formula, symmetry, system, observed, method, result
Li2MgGa, "F-43m, no. 216", -, -, r2SCAN meta-GGA, spin polarization of the current (negative for minority spin) 0.0 %; minimum plasma energy ħω_p over all directions 6.49 eV; largest plasma energy ħω_p along any direction 6.49 eV; ρ × λ 11.9 10⁻¹⁶ Ω m²; best-axis resistivity scaling figure of merit ρ0 × λ 11.9 10⁻¹⁶ Ω m²; highest ρλ among the transport axes 11.9 10⁻¹⁶ Ω m²
ZnBe2(BO3)2, "P-1, no. 2", -, -, r2SCAN+rVV10, static εr 9.8
NaSrYWO6, "F-43m, no. 216", -, -, r2SCAN meta-GGA, atomic volume 13.9 Å^3/atom
Mg(SeCN)2, C2/m, -, -, r2SCAN+rVV10, frequency of the softest optical mode at the Brillouin-zone center 74 cm⁻¹; frequency of the highest optical mode at the Γ point (LO–TO splitting included) 2220 cm⁻¹
Cs2CdO2, "Ibam, no. 72", -, -, HSE06 hybrid DFT, atomic volume 24.3 Å^3/atom
CdBrF, P4/nmm, -, -, "r2SCAN, of the electrons alone, at long wavelengths", birefringence δ 0.241; index of refraction (n) 2.023
Tl2BaIn2I6, "I4/mmm, no. 139", -, -, r2SCAN+rVV10, atomic volume 39.7 Å^3/atom
Na2MgGeO4, Pc, -, -, "r2SCAN, of the electrons alone, at long wavelengths", index of refraction (n) 1.610; birefringence δ 0.013
Sc2ZrO5, "P-1, no. 2", -, -, DFT-LDA, calculated minimum direct band gap 3.75 eV
Tl2Se, P31m, -, "Tl2Se (phase not stated): cohesive energy = 2.37 eV per atom (heats of formation); Tl2Se (tetragonal, P4/n): density = 9.05 g/cm³", r2SCAN+rVV10, volumetric mass density 8.76 g/cm³; formation energy with respect to competing phases -56 meV per atom; cohesive energy 2.89 eV per atom
Rb2Sn2Te3, "I2_13, no. 199", -, -, DFT (PBE), net spin moment 0.00 μB per atom
nepheline (NaAlSiO4), "P6_3, no. 173", spin polarization neglected, -, r2SCAN+rVV10, calculated Eg 5.20 eV
PdSnF8, C2, temperature: 300, -, "Boltzmann equation in PET-MAD, on a structure that the potential relaxed and DFT didn't", "Tr(κL)/3 at 300 K (BTE, ML interatomic potential) 2.46 W m⁻¹ K⁻¹; BTE-calculated κ_latt in the direction of easiest heat flow at 300 K (ML interatomic potential) 3.14 W m⁻¹ K⁻¹; lowest principal lattice thermal conductivity (LTC) at 300 K from a phonon BTE calculation with a machine learning potential (MLP) 1.54 W m⁻¹ K⁻¹; ratio of κL along the most conductive direction to that along the least conductive at 300 K (Boltzmann transport, ML interatomic potential) 2.04; average lattice thermal conductivity without isotope scattering at 300 K from the Boltzmann transport equation with a machine-learned interatomic potential 2.46 W m⁻¹ K⁻¹; mean relative phonon linewidth at 300 K (BTE, machine-learning potential) 3.3 %"
LiInHfBr6, R3, "gap: HSE06, wavelength: 589, thickness: 500", -, r2SCAN with independent particles and HSE06's gap, independent-particle electronic dielectric constant 4.02
NiSeS, "P2_13, no. 198", "double counting: following, kelvin: 600", -, PBEsol+DMFT at 600 K, relative DMFT spectral weight of the magnetic ions at the poorer gap edge (taken as 0 for no gap or a gap set by a wide band) 0.0 %
Bi2ZnPdO6, P21/c, -, -, DFT (PBEsol), volumetric mass density 9.28 g/cm³
Li5MgSn2, I-42d, -, -, r2SCAN meta-GGA, net spin moment 0.00 μB per atom
SrSbTe2, "P4/mmm, no. 123", -, -, r2SCAN+rVV10, ΔHf -0.94 eV per atom
HfBF, P-3m1, -, -, DFT (PBEsol), ΔHf -1.96 eV per atom
CsCd4As2I3, "P-4m2, no. 115", -, -, HSE06 hybrid DFT, calculated minimum direct band gap 1.83 eV; calculated band gap with SOC 1.66 eV
C40 HfSn2, -, -, -, isotropic Eliashberg theory in PBEsol, superconducting critical temperature Tc from the isotropic Eliashberg equations 0.0 K
calcite-type cadmium carbonate, -, -, "formation enthalpy = -761 kJ/mol, or -1.5775 eV/atom (298 K)", HSE06 hybrid DFT, ΔHf -1.42 eV per atom
WOSBr6, "P1, no. 1", -, -, r2SCAN+rVV10, atomic volume 27.2 Å^3/atom
potassium tetraiodopalladate (K2PdI4), "P4/mmm, no. 123", -, -, r2SCAN+rVV10, largest Brillouin scattering figure of merit n⁷p²/ρv 2473.4 10⁻⁹ m² s/kg; pressure derivative of the average refractive index (dn/dP) 74.55 10⁻³ per GPa; maximum stress-optic constant C 67.8 per TPa; maximum acousto-optic figure of merit M2 for longitudinal waves 242.9 10⁻¹⁵ s³/kg
Li9Cu5Si5, R3m, -, -, r2SCAN meta-GGA, atomic volume 12.2 Å^3/atom
Ga3Al2SbAs4, "Cm, no. 8", -, -, r2SCAN+rVV10, volumetric mass density 4.80 g/cm³; formation energy with respect to competing phases 19 meV per atom; cohesive energy 3.60 eV per atom
Mg3Se8, "R-3, no. 148", -, -, r2SCAN meta-GGA, spectral width of the transparent region above the lowest plasmon frequency 0.00 eV; spectral width of the hyperbolic region 0.00 eV; chroma √(a*² + b*²) 6; lightness L* 53; a* value 1; yellowness (b*) -6
chalcopyrite zinc germanium arsenide, -, temperature: 300, volume = 22.40 Å³/atom (diffraction), "self-consistent phonons (a learned potential corrected by r2SCAN, on DFT's structure as the potential relaxed it when warm)", "lowest static mode wavenumber in the superlattice at 300 K from SCPH using an r2SCAN-corrected machine-learned force field 42 cm⁻¹; static ω of the softest cell-doubling phonon (T = 300 K, SCPH, r²SCAN-corrected ML potential) 59 cm⁻¹; static-limit frequency of the softest q = 0 optical phonon at 300 K from SCPH with a machine-learned force field corrected to r²SCAN 73 cm⁻¹; static ω of the lowest optical phonon at Γ (if polar, T = 300 K, SCPH, r²SCAN-corrected ML potential) 73 cm⁻¹; degree of anharmonicity at 300 K (SCPH, machine-learned potential corrected to r2SCAN) 0.19; volume at 300 K from SCPH with an r2SCAN-corrected machine-learned potential 22.70 Å^3/atom"
lead telluride (PbTe), "P6_3/mmc, no. 194", -, PbTe (Fm-3m): volume = 33.73 Å³/atom (diffraction), r2SCAN+rVV10, atomic volume 34.5 Å^3/atom
α-germanium telluride, "R3m, no. 160", -, formation enthalpy = -7.8 kcal/mol (298 K), rev-vdW-DF2, ΔHf -0.10 eV per atom
RbLuO2, R-3m, -, -, DD-r2SCANH with spin-orbit coupling, calculated Eg 6.30 eV
Sr2PdAg3, Cm, -, -, DFT (PBEsol), resistivity of a square wire of width 8 nm at 300 K 28.0 μΩ·cm